chalcopyrite ZnGeAs2 in I-42d, at 2 GPa by HISS+SOC → cell volume per atom 21.7 Å^3/atom [lab value: ZnGeAs2 (I-42d) at ambient pressure: volume = 22.40 Å³/atom (diffraction)]
tetragonal SnAuSr in P4/nmm by PBEsol → cell volume per atom 27.5 Å^3/atom [lab value: SnAuSr (Pnma): volume = 25.91 Å³/atom (diffraction)]